Calculated properties

formula  symmetry  functional  volume per atom [Å³ per atom]  experiment
Al4PN3  Pm-3m  HISS  10.1  -
CaRuGa2  P4/mmm  GGA-PBEsol  17.4  -
CaO  P6_3/mmc  LDA  13.0  CaO (Fm-3m): volume = 13.95 Å³/atom (298 K, diffraction)
scheelite-type LuVO4  I4_1/a  GGA-PBEsol  11.2  LuVO4 (I41/amd): volume = 12.80 Å³/atom (298 K, diffraction)
SrP  Immm  optB88-vdW  30.3  SrP (P-62m): volume = 28.14 Å³/atom (diffraction)
ScAlO3  Pmc2_1  r2SCAN+rVV10  10.0  ScAlO3 (Pnma): volume = 9.30 Å³/atom (293 K, diffraction)
Ta2Co3Cu  R-3m  WC  12.5  -
MnFe2Al3  Cmmm  GGA-PBEsol  14.4  -